Simulation summary

Within SOGGA, WGaBr6 (F-43m) is found to have a mean density of states in a window of roughly ±0.2 eV centred on EF of 0.783 states/eV per atom.
vacancy-ordered double perovskite Rb2PtCl6 (Fm-3m) (+1% biaxial strain in the (001) plane) was studied in evGW0@r2SCAN, where its computed minimum vertical band gap equals 4.832 eV.
Within WC, BaCrS2 (P4/nmm) (spins up-down-up-down) is found to have a net magnetic moment μ of 0.00 μB/atom.
Within GGA-PBEsol, Hf2V3Co (R-3m) (at 10 GPa) is found to have a computed bandgap energy of 0.00 eV.
Within AK13, BaFeSb2O6 (R3) is found to have a net magnetic moment μ of 0.40 μB/atom.
An ultrathin sheet of PbFI (+2% uniaxial strain in its plane, at right angles to a shortest lattice vector) was studied in GGA-PBEsol, where its ionization potential equals 6.50 eV.
V2MoO8 (Cmm2) was studied in r²SCAN, where its length of lattice vector a equals 3.656 Å, its unit-cell edge length b equals 19.21 Å, its unit-cell parameter c equals 4.070 Å, its mass density equals 3.785 g/cm^3 and its mean nearest-neighbor separation equals 1.729 Å. In experiments on V2MoO8 (Cmm2), a = 3.62, b = 19.4, c = 4.13 Å (diffraction, on the paper's own axes).
Within MS1, Y2MnNi4As3 (P-4m2) (on the lattice of Y2MnNi4P3) is found to have a mean density of states in a window of roughly ±0.2 eV centred on EF of 0.550 states/eV per atom, a spin polarisation near the Fermi level of -3.71 % and a largest single-site spin moment (m_max) of 3.310 Bohr magnetons.
Within r²SCAN, Y5Ti3N8 (R-3m) (-1.6% uniaxial strain along [1-100]) is found to have a length of lattice vector a of 6.468 Å, a unit-cell parameter c of 16.18 Å, a mass density of 5.892 g/cm^3, a mean nearest-neighbor separation of 2.248 Å, a distance from yttrium to the closest atom in its first coordination shell of 2.296 Å and a maximum first-shell bond length around yttrium of 2.427 Å.
Within r²SCAN, CaGa2Te4 (Cccm) is found to have an E_f of -0.81 eV per atom.
Within GGA-PBEsol, PbZnSSe (P2/m) is found to have an E_f of -0.32 eV per atom.
Within GGA-PBEsol, Y6Rh2Al5GaGe4 (Amm2) is found to have a mean atomic volume of 19.2 A^3/atom.
KIn2TiCl6 (R3) (-3% uniaxial strain along [1-100], other dimensions held) was studied in HSE, where its largest single-site spin moment (m_max) equals 0.886 Bohr magnetons.
Ba2CdIn7 (P-4m2) was studied in r²SCAN, where its E_f equals -0.50 eV per atom.
Within r²SCAN, NbPt (P2/m) is found to have a mass density of 14.77 g/cm^3, a mean nearest-neighbor separation of 2.796 Å, a length of lattice vector a of 5.004 Å, a unit-cell edge length b of 2.796 Å, a unit-cell parameter c of 7.097 Å and a β (conventional cell) of 102.0 °.
Within GGA-PBEsol, InMn4NiSe8 (F-43m) is found to have a C44 of 27.82 GPa, a largest single-site spin moment (m_max) of 3.435 Bohr magnetons, a Poisson's ratio νH in the Hill approximation of 0.319, a longitudinal sound velocity vl (polycrystalline) of 3.638 km/s, a polycrystalline transverse sound velocity of 1.874 km/s and a Debye temperature from elastic constants of 228.9 K.
Hf2CoIr2NiAl2 (P-4m2) was studied in r²SCAN, where its incompressibility equals 199 GPa.
LaTiFe2Ge2 (P-3m1) was studied in SevenNet-l3i5 (machine-learned potential), where its G_Hill equals 37.68 GPa, its Hill Young's modulus EH equals 100.4 GPa, its C11 equals 162.0 GPa, its C12 equals 94.54 GPa, its C13 equals 59.45 GPa and its C33 equals 153.3 GPa.
TiMoReSe6 (P3m1) was studied in LAK (remark: doubtful: it includes the strain energy of another functional's geometry), where its E_f equals -0.60 eV per atom.
Mn5CoIn6 (Immm) was studied in HSE (remark: doubtful), where its E_f equals 0.01 eV per atom.
Ca2AuCu4As3 (P-4m2) (-1.2% biaxial strain in the (001) plane) was studied in GGA-PBEsol, where its mean atomic volume equals 17.3 A^3/atom.
Within SevenNet-l3i5 (machine-learned potential), nickel is found to have an incompressibility of 216 GPa. Experimentally, it has a bulk modulus of 183 GPa (polycrystal, 293 K).
epsilon-dititanium nitride (P4_2/mnm) (-3% uniaxial strain along [001]) was studied in r²SCAN, where its mean density of states in a window of roughly ±0.2 eV centred on EF equals 0.443 states/eV per atom, its ΔE vs. the undeformed cell equals 15.66 meV per atom and its uniaxial stress σ (positive in tension) equals -13.87 GPa.
Ge3SiC2 (Cm) was studied in HSE, where its mean density of states in a window of roughly ±0.2 eV centred on EF equals 0.032 states/eV per atom.